compound & space group & case & method & conduction band minimum below the vacuum level [eV] & lab value \\
\hline
ZrO2 & - & (010) film, about 8 Å thick, with Hf for the outermost Zr & DFT (r2SCAN) & 1.57 & - \\
Si-III (0 0 1) surface & - & 13.3 Å film, hydrogen-capped & DFT-PBE & 4.18 & - \\
2H-WS2 & No. 194 & two-dimensional crystal, 3 layers & PBE0@PBE & 3.40 & WS2 (R3m): electron affinity = 3.62 eV (film, 1 layer, inverse photoemission with UPS) \\
monoclinic Al3GaPAs3 (0 1 0) surface & No. 8 & 8.0 Å film & DFT-PBE & 4.17 & - \\